crystal	symmetry	system	method	remark	result	experiment
Al₅P₃As₂	Imm2, No. 44	-	TPSSh	-	V/N 21 A^3/atom	-
Ga2Al4PNAs4	Cm	-	DFT-LDA	-	calculated energy gap 0.3 eV	-
dhcp palladium	-	-0.8% uniaxial strain along [11-20]	MEAM (force field)	-	V/N 15 A^3/atom	unstrained Pd (Fm-3m): volume 14.75 Å³/atom (diffraction)
SrIrRhO₆	P312, No. 149	-	GGA-PBEsol	-	C13 60.08 GPa; C33 84.83 GPa; C44 36.60 GPa; maximum local spin moment 0.484 μB; Poisson's ratio νH in the Hill approximation 0.329; polycrystalline longitudinal sound velocity 4.731 km s⁻¹	-
ZnAl₂GeO₆	R3, No. 146	-	HSE06 hybrid DFT	-	calculated energy gap 5.5 eV	-
In₃GaAl₂As₆	P4̄m2, No. 115	-	PET-OMAD-S+D3(BJ) (machine-learned potential)	-	formation enthalpy -0.2 eV per atom	-
Sc₃HfN₄	Cmmm, No. 65	-	GGA-PBEsol	-	V/N 11 A^3/atom	-
Sr₂BiSbO₆	R3̄, No. 148	at 2 GPa	r2SCAN meta-GGA	-	V/N 15 A^3/atom	-
MgTa2O6	C2/m	-	MACE-MPA-0 (machine-learned potential)	-	bulk modulus B 107 GPa	MgTa2O6 (P42/mnm): bulk modulus 205.8 GPa (powder, high-pressure synchrotron X-ray diffraction)
CaCo2O6	P-31m	on the lattice of CaIr2O6	PBEsol+DMFT	-	maximum long-time d-shell magnetic moment in the paramagnetic phase 1.709 μB; largest instantaneous d-electron local moment 2.203 μB; quasi-particle mass in units of the bare band mass 3.675	-
In₆AlAs₆Sb	R3m, No. 160	-	GGA-PBEsol	without LO-TO splitting	highest-frequency Γ mode without LO–TO splitting 344 cm-1	-
Fr₂TlGaCl₆	Fm3̄m, No. 225	-	GGA-PBEsol	-	C44 5.81 GPa; Poisson's ratio νH in the Hill approximation 0.324; polycrystalline longitudinal sound velocity 2.656 km s⁻¹; polycrystalline shear wave velocity 1.354 km s⁻¹; Debye temperature (elastic) 144.0 K	-